GGA-PBEsol run on Ti₂Y₂O₃S₃ [P-4m2, tetragonal], at a pressure of 2.5 GPa finished: volumetric change = -2.427 %
r²SCAN run on ZnIn2Te4 [I-4] finished: formation energy per atom = -0.50 eV atom⁻¹
GGA-PBE run on lithium bromide (Li₂Br₃) [R-3c, rhombohedral], at a pressure of 4 GPa finished: electronic density of states near the Fermi level (within about 0.2 eV) = 1.035 states/eV per atom
PBE+D3(BJ) run on silicon disulfide (SiS₂) [P2₁/c, monoclinic] (remark: without LO-TO splitting) finished: highest optical phonon frequency at Γ = 591 cm-1 [experimental value: SiS2 (bulk chain structure of edge-sharing tetrahedra, Ibam): highest zone-centre phonon = 630 cm⁻¹ (Raman)]